- Mg6SO3Se2 (P1, no. 1), at 3 GPa: DFT (PBEsol) calculated band gap 2.65 eV
- rutile GeO2 (P42/mnm), +2% uniaxial strain along [110], other dimensions held: DFT-LDA calculated band gap 1.70 eV [measured: unstrained GeO2 (rutile, P42/mnm): optical gap = 5.35 eV (direct-allowed transition)]
- ZnSeF (C2, no. 5): HSE06 hybrid DFT calculated band gap 2.81 eV
- BeZn3S4 (P3m1): r2SCANh calculated band gap 3.89 eV
- BaNdN (P4/nmm, no. 129): HSE12 calculated band gap 0.00 eV
- Ti3Ge (Pm-3n, no. 223): DFT (PBEsol) calculated band gap 0.00 eV
- cesium hexafluoroiodate(V) (CsIF6) (R-3, no. 148), -2% biaxial strain in the (10-10) plane: HISS calculated band gap 5.77 eV
- beta-cristobalite SiO2 (I-42d), +1.2% shear strain between [110] and [001]: r2SCANh calculated band gap 7.42 eV [measured: unstrained SiO2 (quartz, P3121): band gap = 9.0 eV (approximate)]
- V2AuCu (P4/mmm, no. 123): HSE06 hybrid DFT calculated band gap 0.00 eV
- BaCaTi2O6 (R3, no. 146): LDA (VWN) calculated band gap 3.32 eV
- ordered TaAl1.5In0.5 (Fmmm, no. 69): HSE06 hybrid DFT calculated band gap 0.00 eV
- corundum vanadium trioxide (R-3c, no. 167), +1% biaxial strain in the (11-20) plane: DFT (PBEsol) calculated band gap 0.00 eV [measured: unstrained V2O3 (monoclinic, antiferromagnetic insulator, C2/c): band gap = 0.75 eV (single crystal, optical conductivity)]